First-principles data

## Rh2O3(II)-type diindium trioxide
HSE06 results
remark: without LO-TO splitting
ω_max(Γ): 627 1/cm
expt.: In2O3 (cubic bixbyite, Ia-3): highest zone-centre phonon 628 cm⁻¹ (powder, 300 K, Raman scattering)

## hexagonal MoRh₅ in P6̄2m
r²SCAN+SOC results
ΔE_f: -0.17 eV/atom

## trigonal Pt₂SeS₃ in P3̄m1
r²SCAN+D3(BJ) results
atomic volume: 19.3 Å3/atom

## monoclinic Mg₂CoZn₂In in C2/m
r²SCAN+rVV10 results
atomic volume: 16.4 Å3/atom

## rhombohedral Nb₃MoS₈ in R3m
rVV10 results
ΔE_f: -1.11 eV/atom

## triclinic NaSnAlF₆ in P1
PBEsol results
remark: doubtful
a: 5.032 angstrom

## tetragonal TiVCo₂Sb₂ in P4̄m2
optB86b-vdW results
density of states within about 0.2 eV of the Fermi energy: 0.771 states/eV per atom
spin polarisation in the vicinity of the Fermi level: 88.22 %
largest on-site spin moment: 1.111 μB

## rhombohedral platinum in R3̄m
r2SCAN results
density of states within about 0.2 eV of the Fermi energy: 1.713 states/eV per atom
mean magnitude of the group velocity on the Fermi surface: 3.785 10⁵ m/s
free-carrier plasma energy averaged over all directions: 7.689 eV
bare in-plane plasma frequency ω_p,ab: 8.187 eV
Drude plasma energy ħω_p along the c axis: 6.580 eV
orientation-averaged ρλ product: 4.375 10⁻¹⁶ Ω m²
expt.: Pt (Fm-3m): plasma energy 6.6 eV (300 K, infrared Drude fit), plasma energy 5.1 eV; Pt (fcc, Fm-3m): plasma energy 5.15 eV (optical)

## tetragonal NiPdZn₂As₂ in P4̄m2
r2SCAN results
density ρ: 7.678 g/cc
avg. NN distance r_NN: 2.448 angstrom
Ni–neighbour distance averaged over the 8 closest atoms: 2.428 angstrom
Pd–neighbour distance averaged over the 8 closest atoms: 2.584 angstrom

## tetragonal Ta₈Al in I4/mmm, (001) biaxial strain, ε = +0.5%
r2SCAN results
atomic volume: 17.9 Å3/atom

## Mg3Ir2Ag in P4/mmm
PBEsol results
atomic volume: 15.5 Å3/atom

## monoclinic Sr₅CaAg₄Zn₂ in C2/m
PET-OMat-S (machine-learned potential) results
lowest optical phonon frequency at Γ (imaginary shown as negative): 32.14 1/cm

## Zr4C2AsSe in P-6m2
BEEF-vdW results
ΔE_f: -1.11 eV/atom

## NbVCu8 in Cmmm
PBEsol results
Debye temperature derived from elastic moduli: 382.1 K

## hexagonal LaRhP in P6₃/mmc
SevenNet-0 (machine-learned potential) results
K_0: 121 GPa

## hexagonal W₂Al in P6₃/mmc
HSE06 results
ΔE_f: 0.33 eV/atom

## cubic AgSnSb in F4̄3m, uniaxially strained by +2.25% along [001]
PET-OMat-S+D3(BJ) (machine-learned potential) results
atomic volume: 25.8 Å3/atom

## LaIrCoO6 in P312
MACE-MPA-0 (machine-learned potential) results
atomic volume: 13.1 Å3/atom

## hexagonal NaZnP in P6₃/mmc
MACE-MPA-0 (machine-learned potential) results
polycrystalline shear modulus in the Voigt-Reuss-Hill approximation: 25.54 GPa
VRH Young's modulus: 64.29 GPa
C11: 127.6 GPa
C12: 57.74 GPa
C13: 18.26 GPa
C33: 40.10 GPa

## La2Pt3Si in Pmm2
HSE06 results
density of states within about 0.2 eV of the Fermi energy: 0.453 states/eV per atom

## tetragonal Ge₃Si in P4̄m2, 2 GPa
PBEsol results
average electron effective mass: 0.11 mₑ

## monoclinic Mg₃Zn₃S₂Te₃Se in Cm, uniaxially strained by +1% along [010]
r2SCAN results
atomic volume: 26.5 Å3/atom

## rhombohedral NaBrCl₂ in R3̄m
PBEsol results
remark: doubtful: the cell is unstable against strain in DFT
C11: 10.53 GPa
C12: 26.74 GPa
C13: 11.45 GPa
C33: 15.35 GPa
C44: 9.28 GPa

## orthorhombic HgZn₄Te₅ in Imm2
PBEsol results
shear sound speed (polycrystalline): 1.858 km s⁻¹
Debye temperature derived from elastic moduli: 201.0 K

## monoclinic Ca₂Sc₃GaTe₈ in Pm
PBEsol results
orientationally averaged effective hole mass (harmonic average): 0.446 mₑ

## Pb3Zn2STe4 in Cm
LDA results
remark: doubtful
average electron effective mass: 0.34 mₑ

## orthorhombic TaZrC₂ in Pmmn
PBEsol results
density of states within about 0.2 eV of the Fermi energy: 0.277 states/eV per atom

## tetragonal niobium monoarsenide in I4₁md, (110) biaxial strain, ε = -2%
HISS results
energy difference ΔE with respect to the unstrained lattice: 20.17 meV per atom
direction-averaged in-plane stress σ_ip (positive for tension): -9.874 GPa

## rhombohedral NaRhF₆ in R3̄
LDA results
atomic volume: 11.5 Å3/atom

## rhombohedral HgIn₄As₄Se in R3m
SevenNet-l3i5+D3(BJ) (machine-learned potential) results
ΔE_f: -0.19 eV/atom

## CsScSe2 in R3m
r2SCAN results
remark: doubtful
orientationally averaged effective hole mass (harmonic average): 0.483 mₑ

## Sr4Te2BrCl3 in Cm
HSE06 results
theoretical min. direct gap: 3.851 eV